{"formula": "ZnO", "sg": "P42/mnm", "xc": "PBE+D3(BJ)", "transverse speed of sound in a polycrystal [km/s]": 2.442, "elastic Debye temperature [K]": 352.8, "experiment": "ZnO (P63mc): transverse speed of sound 2.72 km/s, Debye temperature 416 K"}
{"formula": "GeSnO4", "sg": "Cmmm", "xc": "GGA-PBE", "transverse speed of sound in a polycrystal [km/s]": 4.005, "elastic Debye temperature [K]": 595.3}
{"formula": "hcp indium", "case": "hcp (A3) input geometry", "xc": "GGA-PBEsol", "transverse speed of sound in a polycrystal [km/s]": 0.652, "elastic Debye temperature [K]": 75.09, "experiment": "In (A6 (tetragonal), I4/mmm): transverse speed of sound 710 m/s; In (phase not stated): Debye temperature 108 K (calorimetric, from low-temperature heat capacity)"}
{"formula": "orthorhombic InAlBi2", "sg": "Amm2, #38", "xc": "GGA-PBEsol", "transverse speed of sound in a polycrystal [km/s]": 1.705, "elastic Debye temperature [K]": 188.3}
{"formula": "cubic germanium monotelluride", "xc": "rVV10", "transverse speed of sound in a polycrystal [km/s]": 2.538, "elastic Debye temperature [K]": 273.3, "experiment": "GeTe (rhombohedral, R3m): transverse speed of sound 1.959 km/s (ceramic, 300 K, ultrasonic flaw detector); GeTe (trigonal, distorted NaCl, R3m): Debye temperature 205 K (calorimetric, 3-D Debye fit to heat capacity, 50 K to room temperature)"}
{"formula": "KMnSb", "sg": "P4/nmm", "xc": "GGA-PBEsol", "transverse speed of sound in a polycrystal [km/s]": 1.952, "elastic Debye temperature [K]": 214.1}
{"formula": "monoclinic cadmium pyroantimonate", "sg": "C2/m, #12", "xc": "GGA-PBE", "transverse speed of sound in a polycrystal [km/s]": 2.054, "elastic Debye temperature [K]": 271.5}
{"formula": "monoclinic YInN2", "sg": "C2/m, #12", "case": "atomic ordering with C2/m symmetry", "xc": "PET-OMat-S (machine-learned potential)", "transverse speed of sound in a polycrystal [km/s]": 3.601, "elastic Debye temperature [K]": 494.0}
{"formula": "SnSi4Ge5", "sg": "I-4", "xc": "DFT-LDA", "transverse speed of sound in a polycrystal [km/s]": 3.535, "elastic Debye temperature [K]": 416.9}
{"formula": "Al5P4As", "sg": "I-4", "xc": "GGA-PBEsol", "transverse speed of sound in a polycrystal [km/s]": 4.093, "elastic Debye temperature [K]": 492.6}
{"formula": "Al5NP3As", "sg": "Imm2", "xc": "GGA-PBEsol", "transverse speed of sound in a polycrystal [km/s]": 4.103, "elastic Debye temperature [K]": 516.6}
{"formula": "alpha-MoSi2", "sg": "I4/mmm", "xc": "WC", "transverse speed of sound in a polycrystal [km/s]": 5.453, "elastic Debye temperature [K]": 750.5, "experiment": "Debye temperature 684 K"}
{"formula": "orthorhombic zirconium germanate", "sg": "Cmmm, #65", "xc": "GGA-PBEsol", "transverse speed of sound in a polycrystal [km/s]": 4.094, "elastic Debye temperature [K]": 606.7}
{"formula": "normal spinel manganese gallate", "xc": "GGA-PBEsol", "transverse speed of sound in a polycrystal [km/s]": 3.329, "elastic Debye temperature [K]": 505.0}
{"formula": "orthorhombic GeScBiTe4", "sg": "Cmme, #67", "xc": "PET-OMat-S (machine-learned potential)", "transverse speed of sound in a polycrystal [km/s]": 1.914, "elastic Debye temperature [K]": 199.8}
{"formula": "GaAlSb2", "sg": "R3m", "xc": "r²SCAN", "transverse speed of sound in a polycrystal [km/s]": 2.598, "elastic Debye temperature [K]": 278.8}
{"formula": "cubic copper", "sg": "Fm-3m, #225", "xc": "DFT-LDA", "transverse speed of sound in a polycrystal [km/s]": 2.549, "elastic Debye temperature [K]": 382.1, "experiment": "transverse speed of sound 2.325 km/s (polycrystal, 295 K), Debye temperature 330 K (single crystal, from elastic constants, from literature single-crystal elastic constants)"}
{"formula": "rhombohedral ScAl3O6", "sg": "R32, #155", "case": "ordered, space group R32, 50% unlike pairs", "xc": "rigid-ion Morse (force field)", "transverse speed of sound in a polycrystal [km/s]": 5.087, "elastic Debye temperature [K]": 807.2}
{"formula": "trigonal InAl5P6", "sg": "P3m1, #156", "xc": "GGA-PBEsol", "transverse speed of sound in a polycrystal [km/s]": 3.893, "elastic Debye temperature [K]": 466.3}
{"formula": "monoclinic Zn3WN4", "sg": "P2_1, #4", "xc": "MACE-MPA-0 (machine-learned potential)", "transverse speed of sound in a polycrystal [km/s]": 2.341, "elastic Debye temperature [K]": 332.5}
{"formula": "orthorhombic Pb2ScVO6", "sg": "Amm2, #38", "xc": "GGA-PBEsol", "transverse speed of sound in a polycrystal [km/s]": 2.181, "elastic Debye temperature [K]": 305.8}
{"formula": "monoclinic Al4PN3", "sg": "Cm, #8", "xc": "GGA-PBEsol", "transverse speed of sound in a polycrystal [km/s]": 5.085, "elastic Debye temperature [K]": 725.0}
{"formula": "orthorhombic Ga2PAs", "sg": "Pmn2_1, #31", "xc": "r²SCAN", "transverse speed of sound in a polycrystal [km/s]": 3.332, "elastic Debye temperature [K]": 395.5}
{"formula": "tetragonal SnSi9", "sg": "I-4, #82", "xc": "GFN1-xTB (tight binding)", "transverse speed of sound in a polycrystal [km/s]": 3.999, "elastic Debye temperature [K]": 468.7}
{"formula": "orthorhombic In3Ga2AlSb6", "sg": "C222, #21", "xc": "r²SCAN", "transverse speed of sound in a polycrystal [km/s]": 2.252, "elastic Debye temperature [K]": 234.8}
{"formula": "V4CN3", "sg": "Pm-3m", "case": "on the lattice of Ti4CN3", "xc": "GGA-PBE", "transverse speed of sound in a polycrystal [km/s]": 4.797, "elastic Debye temperature [K]": 740.5, "spin polarisation near the Fermi level [%]": 2.34}
{"formula": "trigonal Al2AsSb", "sg": "P3m1, #156", "xc": "WC", "transverse speed of sound in a polycrystal [km/s]": 2.849, "elastic Debye temperature [K]": 317.3}
{"formula": "monoclinic CdHgZn2S4", "sg": "Cm, #8", "xc": "GGA-PBE", "transverse speed of sound in a polycrystal [km/s]": 2.083, "elastic Debye temperature [K]": 243.8}
{"formula": "orthorhombic TiZrGe", "sg": "Cmcm, #63", "xc": "GGA-PBEsol", "transverse speed of sound in a polycrystal [km/s]": 3.186, "elastic Debye temperature [K]": 404.5}
{"formula": "rock-salt aluminum nitride", "xc": "r²SCAN", "transverse speed of sound in a polycrystal [km/s]": 7.661, "elastic Debye temperature [K]": 1244, "experiment": "AlN (P63mc): transverse speed of sound 6280 m/s, or 6.28 km/s (ceramic); AlN (hexagonal, P63mc): Debye temperature 903 K (from elastic constants, from single-crystal elastic constants)"}
{"formula": "Hf", "sg": "P6/mmm", "xc": "GGA-PBE", "transverse speed of sound in a polycrystal [km/s]": 2.142, "elastic Debye temperature [K]": 252.2, "experiment": "Hf (P63/mmc): Debye temperature 252 K (low-temperature value); Hf (hcp, P63/mmc): transverse speed of sound 2000 m/s"}
{"formula": "LiAg2Sn", "sg": "Pm-3m", "xc": "MACE-MPA-0 (machine-learned potential)", "transverse speed of sound in a polycrystal [km/s]": 1.425, "elastic Debye temperature [K]": 180.3}